1. Sb2O(SO4)2 (P41212): HSE calculated min. direct gap 5.83 eV, calculated electronic band gap E_g with SOC included 5.52 eV
2. (PH4)Cl·3HF (No. 146): HSE calculated min. direct gap 7.20 eV
3. Gd2O3 (C2/m): HSE calculated min. direct gap 5.52 eV, calculated electronic band gap E_g with SOC included 5.31 eV [experiment: Gd2O3 (Ia-3): band gap = 5.3 eV (approximate)]
4. Cu3Au3Nb2Se8 (No. 215): HSE calculated min. direct gap 1.96 eV
5. (CF4)(NOF3) (No. 160): HSE calculated min. direct gap 8.09 eV
6. YIn5As6 (No. 8): r²SCAN calculated min. direct gap 0.63 eV
7. RhPS (No. 1): r²SCAN+rVV10 calculated min. direct gap 1.72 eV
8. CuInSeS (No. 24): HSE calculated min. direct gap 0.98 eV [experiment: CuInSeS (alloy, I-42d): band gap = 1.2 eV]
9. ScSnSbO6 (No. 102): HSE calculated min. direct gap 3.82 eV
10. ZnN2O2F4 (No. 14): HSE calculated min. direct gap 3.74 eV
11. Tl3NbS4 (No. 217): HSE calculated min. direct gap 3.13 eV [experiment: band gap = 2.58 eV]
12. CuMoO4 (P21/c): r²SCAN+U calculated min. direct gap 2.30 eV